DFT results

formula; space group; method; remark; theoretical bandgap [eV]; measured
AuIn3Li2Pd2Ti3; I-4m2, tetragonal; HSEsol; -; 0.82; -
CdSi7Sr4; P-6m2, hexagonal; r²SCAN; -; 0.00; -
LaO6SbSi; P312, trigonal; DD-r2SCANH with spin-orbit coupling; -; 7.22; -
CErFe2Ga2; P4/mmm, tetragonal; r²SCAN; 4f levels left out; 0.00; -
Cu3Mg2O6Sb; R-3c, rhombohedral; HSE06; -; 2.50; -
PtSn3Se4S4; P-3m1; r2SCAN+rVV10; -; 0.48; -
hafnium germanate (HfGeO4); I41/amd, tetragonal; HSE06; -; 6.19; -
O14RhTa5; P2/c, monoclinic; HSE06; -; 2.89; -
GaLiSe4Si; I-4, tetragonal; r2SCAN+rVV10; -; 2.95; -
Be2B2O5; Pbcn; TASK; -; 9.91; -
AsSW; R-3m, rhombohedral; r2SCAN+rVV10; -; 0.33; -
CrN2Rb; Fd-3m, cubic; PBEsol; -; 0.00; -
AlInMgSb4Sn; I-4, tetragonal; HSE06; -; 1.07; -
Mo4Se3Te5; Pm, monoclinic; HSE06; -; 0.00; -
π-tin selenide; -; HSE06; -; 1.59; SnSe (cubic pi-SnS type, 64 atoms per cell, P213): band gap 1.28 eV (nanostructure, UV-vis-NIR absorption)
Ta2Zr; P-3m1, trigonal; r2SCAN+D4; -; 0.00; -